Simulation summary

Crystal; Space group; System; Theory; Remark; Calculated bandgap [eV]; expt.
RbLiSO; P3m1; -; PBEsol; -; 0.76; -
TaNbCN; P3m1; -0.5% uniaxial strain along [1-100]; PBE; -; 0.00; -
FeSi-type RuGe; -; -; SCAN; -; 0.20; band gap = 0.15 eV (B20 cubic, ceramic, electrical resistivity)
GaAlSb2; P3m1; +1% biaxial strain in the (11-20) plane; PBEsol; doubtful: the gap is so narrow that the bands may be crossed or inverted; 0.06; -